MnO9Pb3V2 (Cmcm) / PBE+U / maximum site-projected spin moment 4.560 μB
F7Rb2V (Pmmn) / PBE+U / maximum site-projected spin moment 0.000 μB
Cs4Fe3HgF12 (R-3m) / PBE+U / maximum site-projected spin moment 4.370 μB
F7Ni3Tl (Imma) / r²SCAN / maximum site-projected spin moment 1.770 μB
Cs4F12Mn3Sr (R-3m) / PBE+U / maximum site-projected spin moment 4.670 μB
LiMn4O8 (R-3m), +1% uniaxial strain along [0001] / GGA-PBEsol / maximum site-projected spin moment 2.314 μB / energy difference ΔE with respect to the unstrained lattice 0.207 meV atom⁻¹ / longitudinal stress in uniaxial tension (+) or compression (−) 0.345 GPa
MnS2Zn (Cm), +1% biaxial strain in the (001) plane / RPBE / maximum site-projected spin moment 4.058 μB
2H-BaMnO3 (P6_3/mmc) / PBEsol+U / maximum site-projected spin moment 3.047 μB; vs experimental value: ordered moment 1.31 μB (for Mn, 1.7 K, neutron powder diffraction)